DFT results

Compound; Symmetry; System; Functional; Remark; Result; measured
Rb2Sn2O3; R-3m; under biaxial strain of +1% in the (0001) plane; DFT-LDA; -; calculated minimum direct band gap 1.178 eV; -
SrPbTi2O6; P4/mmm; uniaxial ε_[001] = -3%, ε⊥ = 0; GGA-PBE; doubtful; hole eff. mass (directional harmonic avg.) 1.701 mₑ; -
Fe9Pt2Pd; P4/mmm; -; GGA-PBE; -; "cell length a 3.738 Å; length of lattice vector c 11.15 Å; mass density 10.65 g/cm3; nearest-neighbor distance averaged over all atoms 2.633 Å"; -
ScCu2GaO4; P-3m1; under biaxial strain of +3% in the (0001) plane; MACE-MPA-0 (machine-learned potential); -; lowest zone-centre optic mode frequency (negative when imaginary) 49.53 cm⁻¹; -
lead metagermanate; Pm-3m; uniaxial strain ∥ [001]: -1%; HSE06 hybrid DFT; -; calculated bandgap 0.86 eV; PbGeO3 (phase not stated): optical gap = 3.94 eV (powder, nanostructure, flower-like microstructures of nanorods 100-300 nm wide, optical absorption edge)
Mo2Se3Te; P3m1; -; GW (G0W0@PBE); -; calculated minimum direct band gap 1.447 eV; Mo2Se3Te (alloy, P63/mmc): optical gap = 1.42 eV (1 layer, photoluminescence peak)
Ti3Co3SiGe2; P-62m; P-62m order with 67% unlike pairs; GGA-PBE; -; calculated bandgap 0.00 eV; -
tetragonal LiYO2; -; -; MACE-MPA-0+D3(BJ) (machine-learned potential); -; "elastic stiffness constant C11 33.14 GPa; elastic stiffness constant C12 339.7 GPa; elastic stiffness constant C13 57.43 GPa; elastic stiffness constant C33 60.81 GPa; elastic stiffness constant C44 64.06 GPa"; -
ScGaS3; P3m1; at 1.5 GPa; r2SCAN+rVV10; -; mean atomic volume 20.6 A^3/atom; -
dicobalt silicate; Fd-3m; magnetic moments reversed on every other (001) plane; GGA-PBE; doubtful; near-Fermi-level density of states (DOS, window half-width ≈ 0.4 eV) 0.776 states/eV per atom; -
CoIr2NiSi4; Pm; external pressure of 12 GPa; DFT-LDA; -; near-Fermi-level density of states (DOS, window half-width ≈ 0.2 eV) 0.403 states/eV per atom; -
tetragonal YOCl; P4/nmm; +3% biaxial strain in the (110) plane; GGA-PBE; -; calculated minimum direct band gap 4.837 eV; -